When YB2 (P6/mmm) is measured, the volume is 11.98 Å³/atom (diffraction). Calculations on AlB2-type yttrium diboride with DFT-LDA yield a mean atomic volume of 12 Å³ per atom.
Calculations on TaWRuC (P-6m2) with GGA-PBEsol yield a mean atomic volume of 13 Å³ per atom.
With PET-OMAD-S (machine-learned potential), we obtain for InScN2 (P-4m2) (remark: without LO-TO splitting) a maximum zone-center phonon frequency (no LO-TO splitting) of 585 1/cm.
Calculations on B2 RuTi (Pm-3m) with r²SCAN yield a θD from the mean sound velocity of 508.4 K.
Calculations on matlockite-type SrFI with GGA-PBEsol yield an elastic tensor component C33 of 12.92 GPa, an elastic tensor component C44 of 12.38 GPa, a VRH Poisson's ratio of 0.202, a vL (polycrystal) of 2.742 km/s, an isotropic aggregate VS of 1.676 km/s and a θD from the mean sound velocity of 185.5 K.
Experiment gives TaN (P6/mmm) a volume of 11.31 Å³/atom (diffraction). With GGA-PBEsol, we obtain for tantalum(III) nitride (TaN) (I4_1md) a mean atomic volume of 11 Å³ per atom.
Calculations on TaVCN (P3m1) (on the lattice of TaNbCN) with GGA-PBEsol yield a free-carrier plasma energy in the c direction of 4.514 eV, an orientationally averaged ρλ figure of merit of 11.46 10⁻¹⁶ Ω m², a product of resistivity and electron mean free path in the ab plane of 14.66 10⁻¹⁶ Ω m² and a ρλ figure of merit for c-axis transport of 7.979 10⁻¹⁶ Ω m².
With GGA-PBEsol, we obtain for TaNbMoC2 (R3m) a product of resistivity and electron mean free path in the ab plane of 9.637 10⁻¹⁶ Ω m², a ρλ figure of merit for c-axis transport of 7.257 10⁻¹⁶ Ω m², a VRH Poisson's ratio of 0.280, a vL (polycrystal) of 6.744 km/s, an isotropic aggregate VS of 3.729 km/s and a θD from the mean sound velocity of 537.9 K.
With RPBE+D3, we obtain for MgZn2O3 (I-4m2) a harmonic mean of the directional hole effective masses of 0.716 m_0.
With r²SCAN, we obtain for HfC2 (P6/mmm) a mean atomic volume of 10 Å³ per atom.
As measured, Mo (Im-3m) has a band gap of 0 eV (a metal, no gap). With vdW-DF2, we obtain for molybdenum (Mo) a calculated E_gap of 0.0 eV.
Experiment gives TiAl (P4/mmm) a formation enthalpy of -0.389 eV/atom (298 K). With r²SCAN, we obtain for TiAl (Pnma) a formation enthalpy of -0.4 eV/atom.
Experimentally, unstrained BaS (NaCl type, Fm-3m) has a smallest direct gap of 3.94 eV (single crystal, 2 K, direct gap at X point). Calculations on B1 barium monosulfide (+0.5% biaxial strain in the (001) plane) with GW (G₀W₀@PBE) yield a calculated minimum direct energy gap of 3.715 eV.
With r²SCAN, we obtain for B2 IrAl (Pm-3m) (-1% biaxial strain in the (001) plane) a mean atomic volume of 13 Å³ per atom.
With GGA-PBEsol, we obtain for PtS (P42/mmc) (at 12 GPa) an elastic tensor component C33 of 423.7 GPa, an elastic tensor component C44 of 18.71 GPa, a VRH Poisson's ratio of 0.443, a vL (polycrystal) of 4.556 km/s, an isotropic aggregate VS of 1.463 km/s and a θD from the mean sound velocity of 192.9 K.
With GGA-PBE, we obtain for TiNbH4 (P4/mmm) a vL (polycrystal) of 6.649 km/s, an isotropic aggregate VS of 3.251 km/s and a θD from the mean sound velocity of 552.8 K.
Calculations on tantalum monophosphide (TaP) (P-6m2) with PET-OMAD-S (machine-learned potential) yield a mean atomic volume of 15 Å³ per atom.
Calculations on RbS3Cl (R3m) with r²SCAN yield a density ρ of 2.327 g/cm^3, a nearest-neighbor distance averaged over all atoms of 2.487 Å, a unit cell dimension a of 7.334 Å, a c of 9.977 Å and an average distance from the S site to the atoms in its nearest-neighbour shell of 2.095 Å.
With PET-MAD-S 1.6 (machine-learned potential), we obtain for rhombohedral elemental antimony (-0.75% biaxial strain in the (10-10) plane) a strain energy of 0.543 meV per atom and an avg. in-plane stress (+ = tension) of -0.412 GPa.
Calculations on CdPbSe2 (P-4m2) with r²SCAN yield a harmonic mean of the directional hole effective masses of 0.670 m_0.
Calculations on vanadium trialuminide (VAl3) (I4/mmm) (on the lattice of TaAl3) with GGA-PBEsol yield a nearest-neighbor distance averaged over all atoms of 2.708 Å and a mean bond length between the V site and its 12 nearest neighbours of 2.810 Å.
Calculations on ScGaN2 (R-3m) with PBEsol on HSE06 bands + spin-orbit coupling (remark: doubtful) yield a hole drift mobility μp (⊥ c, T = 300 K) of 53.26 cm2/V·s, a 300 K hole mobility along the crystallographic c axis of 240.9 cm2/V·s, a hole mobility at 300 K averaged over directions in the strained plane of 53.26 cm2/V·s and a p-type carrier mobility at 300 K, perpendicular to the plane of applied strain of 240.9 cm2/V·s.
With GGA-PBEsol, we obtain for Hf2VCN2 (P3m1) a DOS within ~0.2 eV of EF of 0.384 states/eV per atom, a Voigt–Reuss–Hill shear modulus of 178.7 GPa, a Young's modulus (Voigt–Reuss–Hill average) of 438.9 GPa, an elastic tensor component C11 of 492.2 GPa, an elastic tensor component C12 of 131.5 GPa and an elastic tensor component C13 of 176.3 GPa.
With PBEsol+D3(BJ), we obtain for GaBPSb (P3m1) (+3% biaxial strain in the (0001) plane, other dimensions held) a CBM effective mass of 0.27 m_0.
Calculations on Ba2BeN2 (I4/mmm) with GGA-PBEsol yield a formation enthalpy of -0.8 eV/atom.
Calculations on RhO2 (P42/mnm) (-4.5% biaxial strain in the (110) plane) with PET-MAD-S 1.6 (machine-learned potential) yield a mean atomic volume of 10 Å³ per atom.
With GGA-PBEsol, we obtain for zirconium monosulfide (ZrS) (P4/nmm) (+6.75% shear strain between [100] and [001]) an electrical resistivity at 300 K of 36 μΩ·cm.
With GGA-PBE, we obtain for GaAlN2 (P3m1) a mean atomic volume of 11 Å³ per atom.
Calculations on calcium dicarbide (CaC2) (I4/mmm) (at 10 GPa) with GGA-PBEsol yield a change in cell volume of -12.10 %.
As measured, ZnO (wurtzite, P63mc) at ambient pressure has a hole mass of 0.59 m_e (single value). Calculations on ZnO (F-43m) (at 10 GPa) with GLLB-SC yield a harmonic mean of the directional hole effective masses of 0.636 m_0.
Calculations on fcc hafnium metal with GGA-PBEsol yield a DOS within ~0.4 eV of EF of 1.397 states/eV per atom.
With GGA-PBEsol, we obtain for Sb3AlP4 (P-4m2) (on the lattice of In3AlP4) a nearest-neighbor distance averaged over all atoms of 2.464 Å and a mean bond length between the Sb site and its 4 nearest neighbours of 2.580 Å.